First-principles data

Calculations on YPtCuSi2 (I-4m2) with r2SCAN yield a calculated energy gap of 0.00 eV.
Calculations on GeVTe3 (P-1, triclinic) with r2SCAN+rVV10 yield a Fermi-level density of states of 0.093 per eV per atom.
Calculations on Cr4V5 (I4/mmm, tetragonal) with r2SCAN yield a worst-axis resistivity scaling figure of merit ρ0 × λ of 11.3 ×10⁻¹⁶ Ω m².
Calculations on Au3Mg5 (I4/mcm, tetragonal) with r2SCAN yield a mean atoms-in-molecules (AIM) basin volume for Mg of 6.6 Å³ and a mean atoms-in-molecules (AIM) basin volume for Au of 39.0 Å³.
Calculations on Cu2LaGeN (Cmcm, orthorhombic) with r2SCAN yield a plasma energy of 4.43 eV, a vF,rms of 5.84 ×10⁵ m/s, a bulk resistivity × electron mean free path of 15.8 ×10⁻¹⁶ Ω m², a plasma frequency along the direction where it is lowest of 3.86 eV, a largest principal plasma frequency of 5.32 eV and a ρ × λ (best axis) of 11.4 ×10⁻¹⁶ Ω m².
Calculations on NbNi2BO6 (Pnma, orthorhombic) with r2SCAN+U yield a magnetic moment per atom of 0.00 μ_B/atom.
With r2SCAN, we obtain for V2AlC (vanadium aluminium carbide) (R3m, rhombohedral) a modulus of elasticity in shear of 136 GPa, a Young modulus of 328 GPa, a Poisson ratio of 0.21, a ρ_calc of 4.94 g/cm3, a K of 186 GPa and a universal anisotropy of 0.12. When V2AlC (211 MAX phase, P63/mmc) is measured, the Poisson's ratio is 0.2. When V2AlC (P63/mmc) is measured, the shear modulus is 116 GPa, the Young's modulus is 235 GPa, the density is 4.81 g/cm³ (polycrystal) and the bulk modulus is 152 GPa (polycrystal, ultrasonic speeds of sound).
Calculations on Ni2SiP (Pmmn, orthorhombic) with r2SCAN yield a number of 3d electrons per nickel atom in filled states of 8.8, a nickel 3d band centre (filled states only, Fermi level at zero) of -2.88 eV, a number of 3p electrons per silicon atom in filled states of 2.8, a silicon 3p band centre (filled states only, Fermi level at zero) of -4.20 eV, a number of 3p electrons per phosphorus atom in filled states of 3.7 and a phosphorus 3p band centre (filled states only, Fermi level at zero) of -4.81 eV.
Calculations on NaLiFePO4F (Pnma, orthorhombic) with r2SCAN+U shifted to the HSE06 gap yield a static refractive index n(0) of 1.61, a high-frequency dielectric constant of 2.59, a n at 589 nm of 1.63, a long-wavelength refractive-index anisotropy of 0.007, an optical anisotropy Δn (589 nm) of 0.008 and an Abbe number of 59.
With r2SCAN, we obtain for Y5P4Te (Immm, orthorhombic) a plasma energy of 3.20 eV, a vF,rms of 7.17 ×10⁵ m/s, a bulk resistivity × electron mean free path of 35.6 ×10⁻¹⁶ Ω m², a plasma frequency along the direction where it is lowest of 2.51 eV, a largest principal plasma frequency of 3.61 eV and a ρ × λ (best axis) of 28.8 ×10⁻¹⁶ Ω m².
With r2SCAN, we obtain for GaPdZr2 (Amm2, orthorhombic) a Fermi-level DOS projected onto Zr 4d orbitals (per eV per Zr atom) of 1.21, a Fermi-level DOS projected onto Pd 4d orbitals (per eV per Pd atom) of 0.28, a Fermi-level DOS projected onto Ga 4s orbitals (per eV per Ga atom) of 0.021 and a Fermi-level DOS projected onto Ga 4p orbitals (per eV per Ga atom) of 0.31.
Calculations on Zn3PtY4 (P4/mmm, tetragonal) with r2SCAN yield an interband part of Im ε(ω) at a photon energy of 0.5 eV of 45, an interband part of Im ε(ω) at a photon energy of 0.75 eV of 30, an interband part of Im ε(ω) at a photon energy of 1 eV of 28, an interband part of Im ε(ω) at a photon energy of 1.25 eV of 23, an interband part of Im ε(ω) at a photon energy of 1.5 eV of 18 and an interband part of Im ε(ω) at a photon energy of 2 eV of 14.